{"compound": "intermetallic ThCoSn", "space_group": "P-62m", "method": "r2SCAN", "atomic volume [Å^3/atom]": 21.0}
{"compound": "tin silicide (SnSi3)", "space_group": "Fmm2", "method": "PET-MAD-S 1.6 (machine-learned potential)", "atomic volume [Å^3/atom]": 24.8}
{"compound": "PrSr2SbO6", "space_group": "Fm-3m", "method": "SevenNet-l3i5 (machine-learned potential)", "atomic volume [Å^3/atom]": 15.9}
{"compound": "CrVO4-type InPO4", "space_group": "Cmcm", "method": "PBEsol", "atomic volume [Å^3/atom]": 12.2, "experiment": "volume = 11.75 Å³/atom (diffraction)"}
{"compound": "sphalerite-type CdSe", "method": "PET-OMat-S+D3(BJ) (machine-learned potential)", "atomic volume [Å^3/atom]": 28.7, "experiment": "CdSe (P63mc): volume = 28.05 Å³/atom (diffraction)"}
{"compound": "Cd4Se3S", "space_group": "P-43m", "method": "SCAN", "atomic volume [Å^3/atom]": 27.8}
{"compound": "SnGeCSi2", "space_group": "Cm", "method": "MACE-MPA-0 (machine-learned potential)", "atomic volume [Å^3/atom]": 18.4}
{"compound": "rhombohedral Sn2K2O3", "method": "MACE-MPA-0 (machine-learned potential)", "atomic volume [Å^3/atom]": 23.0, "experiment": "volume = 21.28 Å³/atom (diffraction)"}
{"compound": "rock-salt BaSe", "method": "SevenNet-l3i5 (machine-learned potential)", "atomic volume [Å^3/atom]": 37.4, "experiment": "volume = 35.94 Å³/atom (diffraction)"}
{"compound": "Zn3Mg3S2Se3Te", "space_group": "Pm", "method": "MACE-MPA-0 (machine-learned potential)", "atomic volume [Å^3/atom]": 25.2}
{"compound": "ZrHf2C2N", "space_group": "C2", "method": "MACE-MPA-0 (machine-learned potential)", "atomic volume [Å^3/atom]": 12.4}
{"compound": "B20 GaPt", "method": "PBEsol", "atomic volume [Å^3/atom]": 14.7}
{"compound": "SnBiSbTe4", "space_group": "C2/m", "method": "r2SCAN+rVV10", "atomic volume [Å^3/atom]": 33.5}
{"compound": "Si2GeO6", "space_group": "C222", "method": "PBEsol", "atomic volume [Å^3/atom]": 14.6}
{"compound": "MoHfGaAlO8", "space_group": "Cm", "method": "PET-OMat-S+D3(BJ) (machine-learned potential)", "atomic volume [Å^3/atom]": 12.4}
{"compound": "SnMg2SiN4", "space_group": "Pm", "method": "PET-OMAD-S (machine-learned potential)", "atomic volume [Å^3/atom]": 12.4}
{"compound": "cadmium mercury sulfide (CdHg5S6)", "space_group": "P31m", "method": "r2SCAN", "atomic volume [Å^3/atom]": 25.9}
{"compound": "WSSe", "space_group": "R3m", "method": "PBE+D3(BJ)", "atomic volume [Å^3/atom]": 18.5}
{"compound": "magnesium zinc oxide (MgZnO2)", "space_group": "R-3m", "method": "PBE", "atomic volume [Å^3/atom]": 9.9}
{"compound": "fcc Ti", "method": "PBE", "atomic volume [Å^3/atom]": 17.3, "experiment": "Ti (P63/mmc): volume = 17.66 Å³/atom (diffraction)"}
{"compound": "GaInPAs", "space_group": "P3m1", "method": "PBEsol", "atomic volume [Å^3/atom]": 24.0}
{"compound": "Sn3Zn4GeO12", "space_group": "Cm", "method": "MACE-MPA-0 (machine-learned potential)", "atomic volume [Å^3/atom]": 17.2}
{"compound": "MgZn3Ge4O12", "space_group": "C2", "method": "MACE-MPA-0 (machine-learned potential)", "atomic volume [Å^3/atom]": 12.2}
{"compound": "lutetium aluminum gallium oxide (Lu2AlGaO6)", "space_group": "R3", "method": "r2SCAN", "atomic volume [Å^3/atom]": 10.6}
{"compound": "magnesium mercury sulfide (MgHgS2)", "space_group": "R3m", "method": "PBE", "atomic volume [Å^3/atom]": 25.0}
{"compound": "GaCr2C MAX phase", "method": "PBEsol", "atomic volume [Å^3/atom]": 10.7}
{"compound": "indium aluminum gallium phosphide (In3AlGaP5)", "space_group": "Cm", "method": "PBE", "atomic volume [Å^3/atom]": 24.0}
{"compound": "4H-Ge", "method": "PET-MAD-S 1.6+D3(BJ) (machine-learned potential)", "atomic volume [Å^3/atom]": 22.7, "experiment": "Ge (Fd-3m): volume = 22.63 Å³/atom (298 K, diffraction)"}
{"compound": "magnesium cadmium sulfide (MgCd2S3)", "space_group": "Cm", "method": "PBEsol", "remark": "doubtful: it relaxed to a cell whose proportions differ from the given one's by over 8%", "atomic volume [Å^3/atom]": 24.0}
{"compound": "aluminum scandium gallium oxide (Al2ScGaO6)", "space_group": "Cm", "method": "PBE", "atomic volume [Å^3/atom]": 10.3}
{"compound": "barium yttrium tantalum oxide (Ba2YTaO6)", "space_group": "Fm-3m", "method": "PET-OMat-S (machine-learned potential)", "atomic volume [Å^3/atom]": 15.5}
{"compound": "t-HfO2", "method": "PBEsol", "atomic volume [Å^3/atom]": 10.9, "experiment": "HfO2 (P21/c): volume = 11.53 Å³/atom (diffraction)"}